Simulation summary

r2SCAN run on V3PdN [Pm-3m] (remark: without LO-TO splitting) finished: highest phonon wavenumber at q = 0 (without LO–TO splitting) = 715 cm⁻¹
MACE-MPA-0 (machine-learned potential) run on KTaSe2 [P6_3/mmc, No. 194] (remark: without LO-TO splitting) finished: highest phonon wavenumber at q = 0 (without LO–TO splitting) = 240 cm⁻¹
r2SCAN run on Zn2HfZrN4 [P2/m, No. 10] (remark: without LO-TO splitting) finished: highest phonon wavenumber at q = 0 (without LO–TO splitting) = 653 cm⁻¹
MACE-MPA-0+D3(BJ) (machine-learned potential) run on InCuS2 [R-3m, No. 166] (remark: without LO-TO splitting) finished: highest phonon wavenumber at q = 0 (without LO–TO splitting) = 440 cm⁻¹; vs experimental value: InCuS2 (I-42d): highest zone-centre phonon 328 cm⁻¹ (infrared spectroscopy)